DFT results

| Formula | Space group | Case | Theory | Remark | Mean atomic volume [Å³/atom] | experimental value |
|---|---|---|---|---|---|---|
| rhombohedral Be2Zn3Se4Te | R3m, no. 160 | under biaxial strain of -2% in the (11-20) plane | HSE | - | 21 | - |
| trigonal TaNb2V2N5 | P3m1, no. 156 | - | optB88-vdW | - | 10 | - |
| CdAlSiN3 | P21 | -3% biaxial strain in the (100) plane | HSE | - | 11 | - |
| chalcopyrite copper gallium telluride | - | +3% strain applied along the [100] axis | GGA-PBEsol | - | 27 | - |
| monoclinic Li2CdI4 | C2/m, no. 12 | - | GGA-PBEsol | - | 33 | - |
| tetragonal Ti4WRu | P4/mmm, no. 123 | - | r²SCAN | - | 16 | - |
| tetragonal Zn4SeS2Te | I-4, no. 82 | under biaxial strain of -2% in the (100) plane | r²SCAN | - | 22 | - |
| BSi2As | I-42d | -1.5% biaxial strain in the (001) plane | HSE | - | 16 | - |
| Rb2Mg2AsBi | P4mm | - | r²SCAN | - | 32 | - |
| tetragonal NaBeSb | P4/nmm, no. 129 | - | PET-OMat-S+D3(BJ) (machine-learned potential) | - | 20 | NaBeSb (P63/mmc): volume 23.10 Å³/atom (diffraction) |
| orthorhombic TaNb2Au6Ga3 | Cmmm, no. 65 | - | GGA-PBEsol | - | 17 | - |
| skippenite (Bi2Se2Te) | R-3m | at 1.5 GPa | rev-vdW-DF2 | - | 30 | Bi2Se2Te (R-3m) at ambient pressure: volume 29.43 Å³/atom (diffraction) |
| tetragonal Hf2MoPt | P4/mmm, no. 123 | - | HSE | - | 18 | - |
| orthorhombic NbAsS | Immm, no. 71 | - | optB88-vdW | - | 18 | - |
| MoN2F4 | P-1 | at 4 GPa | optB88-vdW | - | 13 | - |
| SrSb2SnO6 | R3 | +4.5% uniaxial strain along [0001] | PET-OMAD-S+D3(BJ) (machine-learned potential) | doubtful: it relaxed to a cell whose proportions differ from the given one's by over 8% | 15 | - |
| antiperovskite Sc3InN | Pm-3m | -3% uniaxial strain along [111] | HSE | - | 17 | unstrained Sc3InN (Pm-3m): volume 17.60 Å³/atom (diffraction) |
| MoPd2 | R-3m | - | r²SCAN | - | 15 | - |
| In2SnBi2 | C2/m | - | MS-B86bl | - | 29 | - |
| tetragonal WPt4 | I4/m, no. 87 | - | r²SCAN | - | 15 | - |
| cubic Rh7Ga | Fm-3m, no. 225 | +2.4% strain applied along the [001] axis | r2SCAN+rVV10+SOC | - | 14 | - |
| tetragonal Sc3ZnIn2 | P4/mmm, no. 123 | - | r2SCAN+D3(BJ)+SOC | - | 21 | - |
| rhombohedral Fe2Ni2Tl | R-3m, no. 166 | - | HSE | - | 14 | - |
| trigonal HfTi2S5Se | P3m1, no. 156 | - | r2SCAN+D3(BJ)+SOC | - | 21 | - |